Calculated properties

Q: What does SevenNet-l3i5 (machine-learned potential) give for Mn3P [#82] (uniaxially strained by +0.8% along [001])?
A: The average volume per atom is 11 A^3/atom.
In the lab, unstrained Mn3P (I-4) shows a volume of 12.13 Å³/atom (diffraction).

Q: What does GGA-PBEsol give for Ti4N5 [#12]?
A: The average volume per atom is 10 A^3/atom.